Simulation summary

At the DFT-PBE level, B2 RuAl ((001) in-plane biaxial strain of +2.4%) shows a density of states within about 0.2 eV of the Fermi level of 0.813 states/eV per atom, a mean Fermi velocity of 5.398 10⁵ m/s, an energy relative to the unstrained cell of 15.28 meV/atom and a mean in-plane stress, positive in tension of 7.307 GPa.
According to PET-OMat-S (machine-learned potential), alpha-Fe ((111) in-plane biaxial strain of +3%) has an energy relative to the unstrained cell of 18.11 meV/atom and a mean in-plane stress, positive in tension of 8.352 GPa.
At the GFN1-xTB (tight binding) level, ZrTi4N5 (space group R-3m) shows a bulk modulus of 236 GPa.
At the AM05 level, Al3P2As (space group Imm2, #44) (ε = +2% along [001], all other strain components zero) shows a calculated smallest direct gap of 1.564 eV.
At the DFT-PBEsol level, tetragonal WSi2 (space group I4/mmm) (-1.2% uniaxial strain along [110]) shows a density of states within about 0.2 eV of the Fermi level of 0.086 states/eV per atom, an energy relative to the unstrained cell of 2.936 meV/atom and a uniaxial stress, positive in tension of -5.897 GPa.
At the DFT-PBE level, bcc Ti shows a density of 4.603 g/cm³, a mean distance to the nearest neighbour of 2.820 Å, a lattice constant a of 3.256 Å and a mean distance from the Ti site to its 8 nearest neighbours of 2.820 Å. As measured, Ti (Im-3m) has a density of 4.32 g/cm³ (β, high-temperature phase, measurement temperature unclear) and a = 3.32 Å (BCC, above 882 C).
According to DFT-PBE, MnVO4 (space group Cmmm) (+2% biaxial strain in the (001) plane) (remark: doubtful) has a magnetic moment of 0.61 μB/atom.
At the RPBE level, Al4HfZrC5 (space group R3m) shows a calculated band gap of 0.00 eV.
At the DFT-PBE level, HfNb2O6 (space group C222) shows a density of states within about 0.2 eV of the Fermi level of 0.606 states/eV per atom.
According to DFT-PBEsol, cubic CsSnI3 ((111) in-plane biaxial strain of -0.8%) (remark: doubtful) has an energy relative to the unstrained cell of 0.396 meV/atom.
According to DFT-r2SCAN, B2 ZrRu (remark: doubtful) has a mean Fermi velocity of 6.773 10⁵ m/s.
According to DFT-r2SCAN, NaMn7O12 (space group Im-3, #204) has a calculated gap between filled and empty bands at the mesh's k-points, which can be wider than the band gap (0 if under 0.1 eV) of 0.00 eV.
According to DFT (LDA), Ir3NiSi4 (space group R3, #146) (remark: doubtful: it includes the strain energy of another functional's geometry) has a formation energy of -0.58 eV/atom.
At the PBE+U level, Fe2BiAsO6 (space group Cmc21) shows a volume of 13.9 Å³/atom.
According to Stillinger-Weber (force field), Hg2SeTe (space group P3m1) (on the lattice of Cd2SeTe) has an elastic constant C44 of 14.61 GPa, a Poisson's ratio (Hill average) of 0.346, a longitudinal speed of sound in a polycrystal of 2.881 km/s, a transverse speed of sound in a polycrystal of 1.396 km/s and an elastic Debye temperature of 149.2 K.
According to DFT-PBEsol, CaCu5-type LaNi5 has a volume of 13.7 Å³/atom. Experiment gives LaNi5 (P6/mmm) a volume of 14.42 Å³/atom (diffraction).
According to revPBE, WMoIrPt (space group Pmm2, #25) has a calculated band gap of 0.00 eV.
At the DFT (LDA) level, IrPdGeSi (space group Pm, #6) ((100) in-plane biaxial strain of -2.4%) shows a calculated band gap of 0.00 eV.
According to GLLB-SC, ordered Ga0.75Al0.25N (space group Pm, #6) ((001) in-plane biaxial strain of -2.25%) has a hole mass (harmonic mean over directions) of 0.542 m_e.
At the DFT-PBE level, ordered Ge0.1875Si0.8125 (space group Cm, #8) (uniaxially strained by +1% along [100]) shows a lattice constant a of 25.88 Å, a lattice constant b of 3.900 Å, a lattice constant c of 6.755 Å, a density of 2.851 g/cm³, a mean distance to the nearest neighbour of 2.386 Å and a shortest distance from Si to its first shell of neighbours of 2.364 Å.
According to r2SCAN+rVV10, Pt has an elastic constant C44 of 67.54 GPa, a Poisson's ratio (Hill average) of 0.404, a longitudinal speed of sound in a polycrystal of 4.122 km/s, a transverse speed of sound in a polycrystal of 1.656 km/s and an elastic Debye temperature of 225.3 K. In experiments on Pt (Fm-3m), the C44 is 76.5 GPa (single crystal, 300 K), the Poisson's ratio is 0.38 (fcc), the longitudinal speed of sound is 3.96 km/s (298 K), the transverse speed of sound is 1.67 km/s (298 K) and the Debye temperature is 225 K (fcc, 298 K).
At the DFT-PBEsol level, SiC (space group P63mc) (+0.5% biaxial strain in the (0001) plane) shows a strain normal to the (0001) plane of -0.104 %.
At the SevenNet-l3i5 (machine-learned potential) level, ScGaBiAlO6 (space group R3, #146) (remark: without LO-TO splitting) shows a highest zone-center phonon of 662 cm-1.
According to DFT-PBEsol, rock-salt KI has a Poisson's ratio (Hill average) of 0.285, a longitudinal speed of sound in a polycrystal of 2.524 km/s, a transverse speed of sound in a polycrystal of 1.384 km/s and an elastic Debye temperature of 131.2 K. Experimentally, KI (Fm-3m) has a Poisson's ratio of 0.3, a longitudinal speed of sound of 2.623 km/s, a transverse speed of sound of 1.371 km/s (NaCl structure, polycrystal, derived from elastic constants and density, VRH average) and a Debye temperature of 125.4 K (NaCl structure, from elastic constants, zero pressure).
At the MS2 level, LuNbO4 (space group P-4m2, #115) (remark: doubtful: it includes the strain energy of another functional's geometry) shows a formation energy of -3.01 eV/atom.
At the PET-OMat-S (machine-learned potential) level, Lu2Pd2Pb (space group P4/mbm) shows a formation energy of -0.84 eV/atom.
According to SCAN, Heusler MnNi2Si has a density of states within about 0.2 eV of the Fermi level of 0.512 states/eV per atom, a mean Fermi velocity of 5.163 10⁵ m/s, a spin polarisation near the Fermi level of -23.93 % and a largest spin moment on one atom of 3.638 μB.
At the DFT-r2SCAN level, low cristobalite (SiO2) (uniaxially strained by +2% along [110]) shows an electron effective mass of 0.55 m_e. Experiment gives SiO2 (amorphous) an electron mass of 0.5 m_e (film, tunnelling effective mass, thermally grown thin oxide, Fowler-Nordheim tunnelling).
At the DFT-PBEsol level, TaWNi6 (space group P-6m2) shows a density of states within about 0.2 eV of the Fermi level of 0.586 states/eV per atom.
At the PET-OMat-S (machine-learned potential) level, ordered W0.75Mo0.25O3 (space group P4/mmm, #123) ((110) in-plane biaxial strain of -2%) shows an energy relative to the unstrained cell of 15.43 meV/atom and a mean in-plane stress, positive in tension of -8.756 GPa.
At the PET-OMAD-S (machine-learned potential) level, an ultrathin sheet of YCl3 (biaxial in-plane strain ε = -0.75%) (remark: without LO-TO splitting) shows a highest zone-center phonon of 302 cm-1.
At the DFT-r2SCAN level, an ultrathin sheet of ScAsSe2Te shows a calculated smallest direct gap of 0.431 eV.